Computed values

r2SCAN+U predicts that CMnO₃ [P2/c] has a volume of 10.7 Å³ per atom. When CMnO3 (R-3c) is measured, the volume is 10.29 Å³/atom (295 K, diffraction). r2SCAN predicts that Au3In2Ga [Cmcm] has a volume of 20.8 Å³ per atom.